Calculated properties

r2SCAN+SOC predicts that AuAgIn3Sn (space group Pmm2) has a volume of 24.1 Å³ per atom.

r2SCAN+rVV10 predicts that Ti2ZrNi (space group P4/mmm) has a volume of 16.4 Å³ per atom.

PBEsol predicts that LaRuGe3 (space group I4mm) has a volume of 19.5 Å³ per atom.

r²SCAN gives TaB2 (tantalum diboride) (space group P6_3/mmc) a volume of 9.7 Å³ per atom. When TaB2 (P6/mmm) is measured, the volume is 8.81 Å³/atom (diffraction).

r²SCAN predicts that NbSi (space group Cmcm) has a volume of 15.3 Å³ per atom.

optPBE-vdW gives Ba2YAuO6 (space group Fm-3m) a volume of 15.2 Å³ per atom.

PET-MAD-S 1.6 (machine-learned potential) gives InAl2AsP2 (space group P3m1) a volume of 23.0 Å³ per atom.

PBEsol gives Ba2Pb2As2O (space group I4/mmm) a volume of 28.3 Å³ per atom.